Computed values

Formula, Symmetry, Case, expt., Method, Remark, Result
Hf4IrAu, P4/mmm, +3% uniaxial strain along [001], -, r²SCAN, -, ⟨ε_⊥⟩ -1.082 %
Ge3TeSe8, #166, -, -, r²SCAN+rVV10, -, density of electronic states g(E) within roughly 0.4 eV on either side of the Fermi level 0.227 states/eV per atom
Ti5W, #155, -, -, EAM (force field), -, elastic constant C44 39.32 GPa; polycrystalline Poisson's ratio ν (Hill average) 0.347; polycrystalline longitudinal sound velocity 5.185 km s⁻¹; S-wave velocity of the polycrystalline material 2.510 km s⁻¹; Debye characteristic temperature from elastic data 322.0 K
HgAgPO4, #7, -, -, GGA-PBEsol, without LO-TO splitting, maximum zone-center phonon frequency (no LO-TO splitting) 1035 cm⁻¹
LaRbSSe, #160, -, -, r²SCANh, -, theoretical band gap 3.28 eV
BaSiN2, I-42d, +2.4% biaxial strain in the (110) plane, -, SOGGA11, -, lowest optical phonon frequency at Γ (imaginary shown as negative) 62.86 cm⁻¹; mean clamped-ion dielectric constant 5.959; isotropically averaged refractive index n(λ → ∞) 2.441
hexagonal zirconium monoxide, #189, -, ZrO (Fm-3m): volume 12.33 Å³/atom (diffraction), HSE, -, cell volume per atom 12.7 A^3/atom
Ga2GeS, #122, -, -, HSE, -, theoretical band gap 1.46 eV
Bi2Ni, #12, -, -, SG4, -, theoretical band gap 0.00 eV
RuCu8, I4/mmm, at 3 GPa, -, GGA-PBEsol, without LO-TO splitting, maximum zone-center phonon frequency (no LO-TO splitting) 248 cm⁻¹
ordered Hf0.5Zr0.5TaN, #74, -, -, HSE, -, density of electronic states g(E) within roughly 0.4 eV on either side of the Fermi level 0.334 states/eV per atom; excess enthalpy over a mechanical mixture of P4/nmm ZrTaN and P4/nmm HfTaN 0.183 meV atom⁻¹
SnZr3, #59, -, -, AM05, -, density of electronic states g(E) within roughly 0.2 eV on either side of the Fermi level 0.844 states/eV per atom
Cu5Pt, #10, -, -, GGA-PBEsol, -, density of electronic states g(E) within roughly 0.4 eV on either side of the Fermi level 0.328 states/eV per atom
aluminum monotelluride, #225, -, -, DFT-LDA, -, cell volume per atom 23.7 A^3/atom
Ga2CuIr2VTi2, #115, -, -, HSE, -, formation energy from the elements -0.83 eV atom⁻¹
GeSbSe3, #160, -, -, rVV10, -, cell volume per atom 26.0 A^3/atom
Pt4HfSe9Te, #156, +2.4% biaxial strain parallel to (0001), -, r²SCAN+D3(BJ), -, a-axis lattice constant 3.835 Å; c 26.51 Å; D_calc 8.838 g cm⁻³; mean nearest-neighbor separation 2.577 Å; shortest Te–neighbor distance in the first coordination shell 2.875 Å; distance from Te to its farthest first-shell neighbor 2.875 Å
Zn3HgMg2S6, #156, -, -, GGA-PBEsol, -, bulk modulus B_0 67 GPa
AlCo2Ta, #225, -1.5% biaxial strain parallel to (001), unstrained AlCo2Ta (Fm-3m): saturation moment per atom 0.375 μB, r²SCAN+rVV10, -, magnetization M 0.50 μB/atom
In2Ca3Ge, #65, -, -, GGA-PBEsol, -, formation energy from the elements -0.54 eV atom⁻¹
Al2CuSe3I, #8, under 8 GPa, -, SevenNet-0 (machine-learned potential), -, cell volume per atom 22.4 A^3/atom
NbInSr2O6, #225, -, NbInSr2O6 (P21/c): volume 13.36 Å³/atom (diffraction), r²SCAN, -, cell volume per atom 13.7 A^3/atom
MgRb2ICl3, #71, -, -, GGA-PBEsol, -, mean clamped-ion dielectric constant 2.785; isotropically averaged refractive index n(λ → ∞) 1.669
ordered SnPbSTe0.5Se0.5, #6, +2.4% uniaxial strain parallel to [100], -, DFT-LDA, -, cell volume per atom 26.9 A^3/atom